| Formula | Space group | Case | experiment | Method | Remark | Result |
|---|---|---|---|---|---|---|
| Mg2SnS3 | Immm | (010) surface, 5.5 Å film | - | DFT-PBE | doubtful: it includes the strain energy of another functional's geometry | surface energy γ 0.16 J m-2 |
| InAlPAs | P3m1, trigonal | C incorporated on the As sublattice, substituted fraction x = 1/9 | - | DFT (LDA) | doubtful: it includes the strain energy of another functional's geometry | ΔE_sub 2.30 eV |
| (11-20) Ti2CSn MAX phase surface | - | 7.9 Å thick | - | DFT-PBE | - | theoretical band gap 0.00 eV |
| HfSSe | P-3m1, trigonal | freestanding sheet, N = 4 layers | - | HSE03 | - | CBM depth below vacuum 5.00 eV |
| In2Al3Sb5 | R3m | (11-20) surface, 4.5 Å film | - | DFT-PBE | - | CBM depth below vacuum 3.73 eV |
| InGa5P2As4 | P3m1, trigonal | Zn incorporated on the Ga sublattice (site 5 of 5), substituted fraction x = 1/15 | - | DFT-PBEsol | - | lattice parameter a 3.962 Å; unit-cell edge length c 19.87 Å; average distance from the dopant site to its 4 nearest neighbors 2.418 Å; per-atom volume change ΔV/V_0 -0.578 % |
| TiSnSSe3 | Pm, monoclinic | freestanding sheet, N = 2 layers | - | r2SCAN+rVV10 | doubtful | vacuum work function 5.98 eV |
| NbMoS4 | - | As incorporated on the S sublattice (next to 2 Mo and 1 Nb) in a sheet, with 4.17% arsenic | - | DFT-PBEsol | - | height difference Δz between the highest and lowest atoms 3.409 Å; average distance from the dopant site to its 3 nearest neighbors 2.623 Å; relative variation of the area per atom -0.325 % |
| (110) Hf2Au surface | I4/mmm, tetragonal | 11.3 Å thick | - | WC | doubtful: it includes the strain energy of another functional's geometry | surface energy γ 2.11 J m-2 |
| La2HgPbSi2 | Imm2 | (010) surface, 4.6 Å film | - | DFT (LDA) | - | density of states within about 0.2 eV of the Fermi energy 0.523 states/eV per atom |
| ordered Sn0.125Si0.375Ge0.5 | R3m, rhombohedral | As incorporated on the Ge sublattice (site 2 of 4), with 25% arsenic | - | DFT-PBE | - | density of states within about 0.4 eV of the Fermi energy 0.247 states/eV per atom |
| GeBi2Se4 | R3m, rhombohedral | freestanding sheet, 1 ML | - | rVV10 | doubtful | valence band maximum below the vacuum level 4.99 eV |
| B1 GaN | - | - | GaN (P63mc): volume 11.52 Å³/atom (diffraction) | DFT-PBE | - | average volume per atom 9.8 Å³/atom |
| (0001) hcp Rh surface | P63/mmc, hexagonal | 4.4 Å thick | - | DFT-PBE | - | mean nearest-neighbour (NN) spacing 2.642 Å; distance between the top and bottom atomic planes of the slab 2.123 Å; smallest interatomic separation 2.642 Å |
| 2H-WSSe | - | freestanding sheet, N = 2 layers | - | DFT (LDA) | doubtful | CBM depth below vacuum 3.33 eV |
| Ba2AgSi3 | Fddd, orthorhombic | Ga incorporated on the Si sublattice (site 2 of 2), substituted fraction x = 1/12 | - | DFT-PBE | - | ΔE_sub 0.21 eV |